Simulation summary

compound & symmetry & measured & method & result \\
\hline
Cs$_{2}$TeI$_{6}$ & P-3m1, no. 164 & - & the RPA on the volume (on PBEsol's orbitals) & RPA equilibrium volume 44.50 Å³/atom \\
Na2PdP2 & Pbca & - & r²SCAN+rVV10 & net magnetization 0.0 μB per atom \\
WPbO$_{4}$ & Cmc2$_{1}$, no. 36 & WPbO4 (I41/a): optical gap 3.8 eV (Urbach fit of room-temperature absorption edge) & DFT-HSE06 & calculated band gap 2.7 eV \\
Sn$_{3}$Sc$_{2}$I$_{8}$Br$_{4}$ & C2/m, no. 12 & - & r²SCAN+rVV10 & ρ 4.65 g/cc; energy relative to competing phases 41 meV per atom; cohesive energy of the solid 3.21 eV atom⁻¹ \\